DFT results

Experimentally, unstrained ZnCO3 (R-3c) has a volume of 9.39 Å³/atom (diffraction).
Task: estimate the MACE-MPA-0 (machine-learned potential) result for smithsonite (ZnCO3) [R-3c] (+2.25% biaxial strain in the (0001) plane).
Answer: average volume per atom 10.1 Å^3/atom

Q: What does PET-OMat-S (machine-learned potential) give for Fe3CoPt2 [P3m1] (remark: without LO-TO splitting)?
A: The ω_max(Γ) is 251 1/cm.

Q: What does RPBE give for Ni8In3Bi [P-6m2] (pressure: 6 GPa)?
A: The computed bandgap is 0.00 eV.

Task: estimate the PBEsol result for La2TiNiO6 [Fm-3m].
Answer: average volume per atom 11.6 Å^3/atom

Q: What does SevenNet-0 (machine-learned potential) give for ordered Pt2Ge1.5Si1.5 [Pm] (remark: without LO-TO splitting)?
A: The ω_max(Γ) is 367 1/cm.

Task: estimate the r2SCAN+rVV10 result for Pt3NiGeSi3 [Pm].
Answer: DOS within ~0.2 eV of EF 0.254 states/eV per atom

Task: estimate the PBEsol result for Pb2AlTaO6 [Fm-3m].
Answer: hole effective mass mh* harmonically averaged over directions 0.430 m₀, modulus of rigidity (Hill average) 97.97 GPa, Hill-averaged Young's modulus 250.5 GPa, second-order elastic constant C11 297.9 GPa and second-order elastic constant C12 133.9 GPa

Experiment gives GdN (Fm-3m) at ambient pressure a volume of 15.62 Å³/atom (diffraction).
Q: What does r2SCAN give for rock-salt GdN (pressure: 4 GPa)?
A: The average volume per atom is 15.0 Å^3/atom.

Q: What does GW (G0W0@PBE) give for ordered Sc0.75In0.25N [Cmmm]?
A: The computed bandgap is 1.71 eV.

When Ba2SnO4 (I4/mmm) is measured, the volume is 16.17 Å³/atom (diffraction).
Q: What does PBE give for Ba2SnO4 [I4/mmm]?
A: The average volume per atom is 17.1 Å^3/atom.

Q: What does LAK give for NbWS4 [P-6m2]?
A: The DOS within ~0.2 eV of EF is 0.420 states/eV per atom.

Task: estimate the LDA result for Fe2HfTiO6 [R3] (pressure: 4.5 GPa).
Answer: lattice parameter a 4.802 Å, c-axis lattice parameter 14.03 Å, theoretical density 7.714 g/cm³, mean nearest-neighbour (NN) spacing 1.920 Å, shortest Hf–neighbor distance in the first coordination shell 2.000 Å and longest Hf–neighbour distance in the first coordination sphere 2.111 Å

Q: What does LDA give for Sc2GaAlSe6 [R3]?
A: The hole effective mass mh* harmonically averaged over directions is 0.322 m₀.

Experimentally, CoCl2 (R-3m) has an ordered moment of 3 μB (for Co, by neutron diffraction).
Task: estimate the LDA result for CdCl2-type CoCl2.
Answer: highest spin moment of any atom 2.401 μB

Task: estimate the PBEsol result for Ag6S2HCl [C2].
Answer: computed bandgap 0.89 eV

Q: What does PET-MAD-S 1.6 (machine-learned potential) give for Zr2CN [R-3m]?
A: The E_form is -1.59 eV/atom.

Task: estimate the PBEsol result for B2 RuHf [Pm-3m].
Answer: DOS within ~0.2 eV of EF 0.230 states/eV per atom, mean Fermi speed 7.217 10⁵ m/s, modulus of rigidity (Hill average) 105.0 GPa, Hill-averaged Young's modulus 271.2 GPa, second-order elastic constant C11 406.4 GPa and second-order elastic constant C12 121.6 GPa

Q: What does PBE give for W3MoGe3Si5 [Cm]?
A: The DOS within ~0.4 eV of EF is 0.183 states/eV per atom.

Task: estimate the EAM (force field) result for TiWNi3Al3 [R3m] (remark: without LO-TO splitting).
Answer: ω_max(Γ) 273 1/cm

Task: estimate the PBEsol result for Sr3Hf2TiO9 [P-3m1].
Answer: electron effective mass 0.64 m₀

Task: estimate the GLLB-SC result for CdZnTe2 [R3m] (+2% uniaxial strain along [11-20]).
Answer: computed bandgap 1.12 eV

Q: What does PBE0@PBE give for BiInO3 [C2/m]?
A: The computed bandgap is 3.37 eV.

Q: What does PBE give for SrSbO3 [Pm-3m]?
A: The lattice parameter a is 4.226 Å, the theoretical density is 5.664 g/cm³ and the mean nearest-neighbour (NN) spacing is 2.288 Å.

Task: estimate the LAK result for PdCo2RuGe2 [P-6m2].
Answer: magnetic moment 0.66 Bohr magnetons per atom

Task: estimate the PBE result for Pd3Pb2S2 [R-3m] (+1% strain applied along the [11-20] axis) (remark: doubtful: so small a gap may close between the k-points).
Answer: computed bandgap 0.02 eV

Task: estimate the PET-OMat-S (machine-learned potential) result for NiGa2O4 [R3m] (+2.25% strain along [0001], no Poisson relaxation).
Answer: strain energy 4.676 meV atom⁻¹ and uniaxial stress (tension positive) 6.179 GPa

Q: What does PBE give for Li3Ga [Fm-3m]?
A: The softest optical mode frequency at q = 0 (negative if unstable) is 199.1 1/cm.

Task: estimate the PBEsol result for CuInSn2O6 [Pmm2] (+1.2% strain applied along the [001] axis).
Answer: magnetic moment 0.02 Bohr magnetons per atom

Task: estimate the PBE result for Sr2ZrRuO6 [C2/m] (+1.5% uniaxial strain along [100], other dimensions held).
Answer: magnetic moment 0.20 Bohr magnetons per atom

Task: estimate the PBE result for ordered GaP0.5As0.5 [F-43m] (remark: doubtful: it includes the strain energy of another functional's geometry).
Answer: E_form -0.34 eV/atom

Q: What does SevenNet-0 (machine-learned potential) give for BaSrNb2O6 [Fm-3m]?
A: The E_form is -2.80 eV/atom.

Q: What does PBE give for Pd3Ge [Pm-3m]?
A: The mean Fermi speed is 2.503 10⁵ m/s, the modulus of rigidity (Hill average) is 52.29 GPa, the Hill-averaged Young's modulus is 141.4 GPa, the second-order elastic constant C11 is 207.8 GPa, the second-order elastic constant C12 is 135.8 GPa and the second-order elastic constant C44 is 67.12 GPa.